{"formula": "cubic CuPd7", "sg": "Fm-3m", "xc": "DFT-r2SCAN", "heat of formation [eV per atom]": -0.03}
{"formula": "α-MoNiO4", "sg": "C2/m", "xc": "r2SCAN+U", "remark": "without LO-TO splitting", "top zone-centre optical mode [1/cm]": 986, "observed": "highest zone-centre phonon = 961.7 cm⁻¹ (single crystal, 295 K, Raman spectroscopy)"}
{"formula": "tetragonal CuNbSi", "sg": "P4/nmm", "xc": "DFT-r2SCAN", "shear modulus G [GPa]": 108, "Young's modulus of elasticity [GPa]": 275}
{"formula": "B2 TlCa", "xc": "r2SCAN+rVV10", "crystallographic density Dx [g/cm^3]": 7.23, "signed distance to the hull of all other phases (positive above) [meV/atom]": -71, "crystal binding energy relative to isolated atoms [eV per atom]": 2.82, "density of states at the Fermi energy [per eV per atom]": 0.43}
{"formula": "tetragonal GaInAg2S4", "sg": "I-42m", "case": "temperature: 50", "xc": "Boltzmann equation in the hybrid HSE06", "orientationally averaged κph at T = 50 K from the BTE with HSE06 force constants [W/m-K]": 17.86, "smallest principal value of the HSE06 BTE lattice thermal conductivity tensor at 50 K [W/m-K]": 17.63, "ratio of maximum to minimum directional lattice thermal conductivity at 50 K from the Boltzmann transport equation with HSE06": 1.02, "average phonon linewidth-to-frequency ratio at 50 K from the Boltzmann transport equation with HSE06 [%]": 0.28, "coherence (tunnelling) conductivity normalised to total κL at 50 K (HSE06 + BTE) [%]": 0.11}
{"formula": "Zr7N8", "sg": "C2/m", "xc": "r2SCAN+rVV10", "compression modulus [GPa]": 241}
{"formula": "rhombohedral YLa3O6", "sg": "R-3", "case": "gap: HSE06, wavelength: 589, thickness: 500", "xc": "r2SCAN with independent particles and HSE06's gap", "spread in the absorption edge across light polarizations [eV]": 0.25, "α at λ = 589 nm [per μm]": 0.00, "theoretical maximum solar cell efficiency for a film 500 nm thick [%]": 0.0, "electronic contribution to the relative permittivity at the independent-particle level": 3.73, "reciprocal dispersive power": 39.8}
{"formula": "Mg3ZnS4", "sg": "Pmn21", "xc": "DFT-r2SCAN", "shear modulus G [GPa]": 23, "Young's modulus of elasticity [GPa]": 62}
{"formula": "orthorhombic CeCa2O4", "sg": "Pbam", "case": "wavelength: 266, thickness: 1200, diameter: 40, bias: 3, gap: HSE06, bands: semilocal, electron mobility: 0.98", "xc": "a photodiode's simulation (drift-diffusion from r2SCAN and HSE06, with an input set by hand)", "remark": "with an input set by hand", "photodetector bandwidth [GHz]": 0.456, "quantum efficiency at a wavelength of 266 nm [%]": 95, "bandwidth-efficiency product (BEP) [GHz]": 0.43, "photocurrent density at saturation [A/cm²]": 223.1}
{"formula": "(112) tetragonal W2Ta3 surface", "sg": "I4/mmm", "xc": "r2SCAN+rVV10", "work function Φ [eV]": 4.43}
{"formula": "rhombohedral BeK4As2", "sg": "R-3m", "xc": "DFT-HSE06", "calculated min. direct gap [eV]": 1.57, "calculated band gap in the presence of spin-orbit coupling [eV]": 1.49}
{"formula": "Sr3AlP3", "sg": "Cmce", "xc": "r2SCAN+rVV10", "shear modulus G [GPa]": 29, "Young's modulus of elasticity [GPa]": 74}